Q: What does HSE06 give for Al₄NAsSb₂ (P3m1, #156) (same cell size and shape as Ga₄NAsSb₂)?
A: The computed bandgap energy is 0.00 eV.

Task: estimate the r²SCAN result for Sr₃Y₂Cu₂O₅Se₂ (I4/mmm, #139).
Answer: average electron effective mass 0.27 m₀

Task: estimate the RS-DDH result for Mg2ZnSe2Te (I-4m2) (+2.25% shear strain between [100] and [001]) (remark: doubtful: differences from other cells or methods may come from unequal k-meshes, smearings or other settings).
Answer: computed bandgap energy 2.74 eV

As measured, C4N5S3 (P-1) at ambient pressure has a volume of 14.26 Å³/atom (293 K, diffraction).
Q: What does r2SCAN+D3(BJ) give for C₄N₅S₃ (P-1, #2) (under an applied pressure of 2 GPa)?
A: The atomic volume is 12.4 Å³ per atom.

Q: What does v2-sregTM give for ZrPt7 (I4/mmm)?
A: The computed bandgap energy is 0.00 eV.

Q: What does PBEsol+SOC give for Co₂Al₃ (I4/mmm, #139) (under an applied pressure of 3 GPa)?
A: The density of states N(E) averaged over approximately E_F ± 0.2 eV is 0.469 states/eV per atom, the largest local magnetic moment (spin contribution) is 0.537 μ_B and the maximum magnitude of the site-projected orbital moment is 0.024 μ_B.

Task: estimate the PET-OMat-S (machine-learned potential) result for PtAuPb₂ (P-3m1, #164).
Answer: E_form -0.15 eV per atom

Task: estimate the PET-OMAD-S (machine-learned potential) result for V₂B (I4/mcm, #140).
Answer: atomic volume 10.3 Å³ per atom

Task: estimate the r2SCAN+D3(BJ) result for WMoN2 (P-6m2).
Answer: E_form -0.36 eV per atom

Q: What does PBEsol give for TiV₅W₂ (I4/mmm, #139)?
A: The C33 is 318.2 GPa, the C44 is 42.60 GPa, the ν_H is 0.381, the polycrystalline P-wave velocity is 5.378 km/s, the isotropic aggregate V_S is 2.356 km/s and the Debye temperature (elastic) is 328.7 K.

Task: estimate the TM result for TiGa4 (Im-3m).
Answer: density of states N(E) averaged over approximately E_F ± 0.4 eV 0.963 states/eV per atom

Q: What does PBEsol give for Ag₃Ga₂FeSeS₅ (P1, #1)?
A: The atomic volume is 21.1 Å³ per atom.

Q: What does HSE06 give for AlBP2 (R3m)?
A: The computed minimum direct energy gap is 2.192 eV.

Experiment gives WC (P-6m2) a volume of 10.32 Å³/atom (diffraction).
Q: What does LDA give for hexagonal WC (P-6m2)?
A: The atomic volume is 10.1 Å³ per atom.

Q: What does HSE06 give for Ni₇Sn₃ (C2/m, #12)?
A: The density of states N(E) averaged over approximately E_F ± 0.2 eV is 0.343 states/eV per atom.

Q: What does PBEsol give for SrCaCd₄Al₄N₈ (P1, #1) (same cell size and shape as SrCaMg₄Al₄N₈)?
A: The computed bandgap energy is 1.18 eV.

Task: estimate the r²SCAN result for MgBe3S3Se (Pmm2).
Answer: computed minimum direct energy gap 3.310 eV

Q: What does r²SCAN give for plutonium dodecaboride (Fm-3m, #225) (+2% uniaxial strain parallel to [001])?
A: The atomic volume is 8.1 Å³ per atom.

Q: What does GW (G0W0 from PBEsol) give for C₂Cl₄N₃P (Cmcm, #63) (under an applied pressure of 1.5 GPa)?
A: The computed bandgap energy is 5.74 eV.

Task: estimate the PBEsol+SOC result for Zn2HgS2Te (I-4m2).
Answer: computed minimum direct energy gap 0.206 eV

Q: What does optB88-vdW give for CrTa₂CN₂ (I4/mmm, #139)?
A: The computed bandgap energy is 0.00 eV.

In experiments on BaTiO3 (Pm-3m), the refractive index is 2.42 (cubic, paraelectric phase at the Curie point). In experiments on BaTiO3 (P4mm), the electronic permittivity is 5.8 (square of refractive index). In experiments on BaTiO3 (phase not stated), the size of the birefringence is 0.061 (single crystal, at 546 nm, melt-grown, ferroelectric phase).
Q: What does r²SCAN give for cubic BaTiO3 (Pm-3m)?
A: The minimum optical phonon frequency ω_min at the Γ point (imaginary modes negative) is -225.5 cm^-1, the average ε_∞ is 6.043, the long-wavelength index of refraction (isotropic average) is 2.458 and the birefringence (n_e − n_o) is 0.000.

Q: What does PET-OMAD-S (machine-learned potential) give for CaLi₂Al (P6₃/mmc, #194)?
A: The minimum optical phonon frequency ω_min at the Γ point (imaginary modes negative) is 100.9 cm^-1.

Q: What does PBEsol give for MgZnSSe (Pm, #6) (-0.8% (001) biaxial strain)?
A: The a-axis length is 5.620 Å, the b is 3.948 Å, the c-axis lattice parameter is 8.029 Å, the ρ_calc is 3.742 g/cm³, the average nearest-neighbor distance is 2.388 Å and the shortest Mg–neighbor distance in the first coordination shell is 2.427 Å.

Task: estimate the r2SCAN+rVV10 result for MnRu₂PdCo₂ (P4mm, #99) (remark: not the ground state; doubtful: it relaxed to a cell whose proportions differ from the given one's by over 8%).
Answer: density of states N(E) averaged over approximately E_F ± 0.2 eV 0.675 states/eV per atom, degree of spin polarisation around E_F -0.93 %, largest local magnetic moment (spin contribution) 3.888 μ_B and orbital moment m_orb of the most strongly magnetic element 0.012 μ_B

Task: estimate the PBEsol result for Ge₂STe (I-42d, #122).
Answer: computed bandgap energy 0.00 eV

Experiment gives RbTe (Pbam) a = 11.151, b = 5.854, c = 4.821 Å (Rietveld refinement of powder diffraction data, on the paper's own axes).
Task: estimate the PBEsol result for RbTe (Pbam).
Answer: a-axis length 5.727 Å, b 10.92 Å, c-axis lattice parameter 4.852 Å, ρ_calc 4.662 g/cm³, average nearest-neighbor distance 3.185 Å and shortest Rb–neighbor distance in the first coordination shell 3.528 Å

Q: What does SOGGA11-X give for InGa2Al3N6 (P3m1)?
A: The computed bandgap energy is 4.56 eV.

Task: estimate the LDA result for Mg₃Cu₄Ga (I4/mmm, #139).
Answer: density of states N(E) averaged over approximately E_F ± 0.2 eV 0.206 states/eV per atom

Task: estimate the SevenNet-l3i5 (machine-learned potential) result for BaNpO₃ (Pm-3m, #221).
Answer: incompressibility 119 GPa

Q: What does r²SCAN give for Ta₄Ir₃ (P6/mmm, #191) (same cell size and shape as Ta₄Co₃)?
A: The average nearest-neighbor distance is 2.535 Å and the average distance from the Ir site to its 12 nearest neighbors is 2.667 Å.

Task: estimate the PET-OMAD-S (machine-learned potential) result for Li₂ZnGeSe₄ (Pmn2₁, #31).
Answer: minimum optical phonon frequency ω_min at the Γ point (imaginary modes negative) 47.17 cm^-1